Calculated properties

monoclinic Ag-Cu-Sn compound Ag2CuSn [No. 6], uniaxial strain ε = +1.6% along [010] by PBE → cell volume per atom 18 Å³/atom
rhombohedral indium oxide (In2O3) [No. 148] by BLYP+D3(BJ) → cell volume per atom 14 Å³/atom; vs measured: In2O3 (R-3c): volume 12.61 Å³/atom (diffraction)
rhombohedral tantalum chromium silicide (TaCr3Si4) [No. 146], uniaxial strain ε = +2% along [0001] by PET-OMat-S (machine-learned potential) → cell volume per atom 13 Å³/atom
monoclinic magnesium zinc oxide (Mg5ZnO6) [No. 12] by rigid-ion Morse (force field) → cell volume per atom 9 Å³/atom
tetragonal ordered Zr0.5Ti0.5O2 [No. 119] by AM05 → cell volume per atom 13 Å³/atom
BaClI [F-43m] by PBEsol → cell volume per atom 40 Å³/atom
orthorhombic ordered AlAs0.25Sb0.75 [No. 65], at 4 gigapascals by r²SCAN → cell volume per atom 20 Å³/atom
rhombohedral potassium lithium tantalum oxide (KLiTa2O6) [No. 155] by PET-MAD-S 1.6+D3(BJ) (machine-learned potential) → cell volume per atom 12 Å³/atom
trigonal Au3Bi2PS6 [No. 164] by PBEsol → cell volume per atom 20 Å³/atom
Pd5CoSi2Ge [Pm] by MACE-MPA-0 (machine-learned potential) → cell volume per atom 14 Å³/atom
Ga3AlN4 [R-3m], +0.75% biaxial strain in the (0001) plane by GFN1-xTB (tight binding) → cell volume per atom 11 Å³/atom
monoclinic chromium fluoride (Cr2F5) [No. 15], uniaxial strain ε = -2.25% along [010] by revPBE → cell volume per atom 13 Å³/atom; vs measured: unstrained Cr2F5 (C2/c): volume 12.87 Å³/atom (diffraction)